First-principles data

We ran rev-vdW-DF2 on a sheet of niobium disulphide and found that its work function φ is 6.3 eV.

When Cs2TeI6 (Fm-3m) is calculated with MACE-MPA-0 (machine-learned potential), the V/N is 50 A^3/atom.

When Hg3S2Te (C2, no. 5) (biaxial ε_∥ = +2.4%, (100) plane) is calculated with PBE+D3, the E_strained − E_unstrained is 4.158 meV/atom and the mean in-plane stress (negative in compression) is 0.899 GPa.

When TaWS4 (P-6m2, no. 187) (+1.6% [11-20] uniaxial strain) is calculated with optB88-vdW, the D(E) averaged from about 0.2 eV below to about 0.2 eV above E_F is 0.400 states/eV per atom, the E_strained − E_unstrained is 2.792 meV/atom and the σ (uniaxial, tension positive) is 2.971 GPa.

When Ru3Pt (Pmm2) (-0.8% uniaxial strain along [010]) is calculated with DFT (PBEsol), the V/N is 14 A^3/atom.

We ran PBE+D3 on a sheet of As2STe2 (remark: doubtful) and found that its valence band maximum below the vacuum level is 5.9 eV.

We ran DFT (PBEsol) on Li6ZnS4 (P63mc, no. 186) and found that its elastic Debye temperature θ_D is 328.3 K.

We ran DFT (PBEsol) on LiLa4AuO8 (Cmmm, no. 65) (+3% [001] uniaxial strain) and found that its calculated lowest direct band-gap energy E_dir is 1.725 eV.

When Pb2TiTaO6 (P4/mmm, no. 123) is calculated with MACE-MPA-0 (machine-learned potential), the bulk elastic modulus is 158 GPa.

We ran DFT (PBE) on Lu2AlAs3 (P-6m2, no. 187) and found that its V/N is 22 A^3/atom.

When Ta3Nb3AsP5 (Cm, no. 8) (-1.2% [001] uniaxial strain) is calculated with DFT (PBEsol), the V/N is 16 A^3/atom.

We ran HSE06@PBE on GeSiC2 (R3m, no. 160) and found that its calculated lowest direct band-gap energy E_dir is 2.151 eV.

When Li6NbAsO8 (P2, no. 3) (+3% [010] uniaxial strain) is calculated with PBE0@PBE, the calculated lowest direct band-gap energy E_dir is 6.065 eV.

We ran revPBE on TiW (Cmmm, no. 65) (biaxial ε_∥ = -1%, (001) plane) and found that its V/N is 16 A^3/atom.

We ran DFT (PBE) on anatase-type zirconium oxide (biaxial ε_∥ = -1%, (110) plane) (remark: doubtful) and found that its directionally averaged hole effective mass (harmonic mean) is 1.163 mₑ.

We ran SevenNet-l3i5 (machine-learned potential) on Cd5ZnS5Se (P2, no. 3) and found that its V/N is 26 A^3/atom.

We ran DFT-LDA on silicon carbide (P-6m2, no. 187) and found that its D(E) averaged from about 0.2 eV below to about 0.2 eV above E_F is 0.284 states/eV per atom, its average v_F is 10.75 10⁵ m/s and its energy difference ΔE with respect to the R3m phase is 1272 meV/atom.

We ran DFT (PBE) on TiVO4 (Cmmm) and found that its net magnetic moment μ is 0.2 Bohr magnetons per atom.

We ran DFT (r2SCAN) on chromium tantalate (Cmmm, no. 65) and found that its calculated E_gap is 0.6 eV. Measurements on CrTaO4 (alloy, P42/mnm) find a band gap of 2.82 eV (UV-vis diffuse reflectance).

When a sheet of germanium monoselenide (uniaxially strained by +1.5% along a shortest lattice vector) is calculated with HSE06@PBE, the calculated lowest direct band-gap energy E_dir is 1.251 eV.

When La2CdMnO6 (R-3, no. 148) is calculated with PBE+U, the V/N is 13 A^3/atom.

We ran RPBE+U on a sheet of NiO8Cl2 (under an in-plane biaxial strain of +0.5%) and found that its net magnetic moment μ is 0.2 Bohr magnetons per atom.

We ran DFT (r2SCAN) on hexagonal chromium disilicide (ε = +2.4% along [0001], all other strain components zero) and found that its CBM effective mass is 0.89 mₑ. When unstrained CrSi2 (C40, P6222) is measured, the electron mass is 20.2 m_e (density-of-states).

We ran MACE-MPA-0 (machine-learned potential) on SrNb3C6 (R3m) and found that its arithmetic mean of the Voigt and Reuss shear moduli is 53.43 GPa, its Hill-averaged Young's modulus is 144.0 GPa, its stiffness matrix element C11 is 293.6 GPa, its stiffness matrix element C12 is 132.8 GPa, its stiffness matrix element C13 is 97.25 GPa and its stiffness matrix element C33 is 209.5 GPa.

When TiO2(B) (C2/m) is calculated with DFT (r2SCAN), the CBM effective mass is 2.11 mₑ. Measurements on TiO2 (anatase, I41/amd) find an electron mass of 1 m_e (smallest effective mass, slightly oxygen-deficient).

We ran DFT-LDA on CdI2-type palladium ditelluride (remark: doubtful: it includes the strain energy of another functional's geometry) and found that its formation enthalpy is -0.3 eV atom⁻¹. Experiment gives it a formation enthalpy of -75.75 kJ/mol, or -0.2617 eV/atom (298.15 K, solution calorimetry).

When Ruddlesden-Popper Sr2MnO4 (+1% [110] uniaxial strain) is calculated with DFT (r2SCAN), the average transverse strain is -0.216 %.

We ran DFT (PBEsol) on lanthanum scandate (P3m1, no. 156) and found that its calculated lowest direct band-gap energy E_dir is 3.866 eV. In experiments on LaScO3 (Pnma), the band gap is 6.0 eV (onset of optical conductivity).

When BaSrZr2O6 (Amm2, no. 38) is calculated with DFT-LDA, the CBM effective mass is 0.52 mₑ.

When SnGeTi2O8 (Pmmm, no. 47) (+0.8% [001] uniaxial strain) is calculated with DFT (PBEsol), the V/N is 11 A^3/atom.

When hcp nickel is calculated with DFT (PBE), the D(E) averaged from about 0.2 eV below to about 0.2 eV above E_F is 2.091 states/eV per atom, the spin polarization near E_F is -83.41 % and the largest single-site spin moment (m_max) is 0.621 μB. As measured, Ni (Fm-3m) has an ordered moment of 0.62 μB (for Ni, neutron scattering).

When BiSb3SeTe5 (Cm, no. 8) is calculated with HSE06@PBE (remark: doubtful: the step to a band edge, which was taken from another method's bands, may not hold here), the calculated E_gap is 0.3 eV.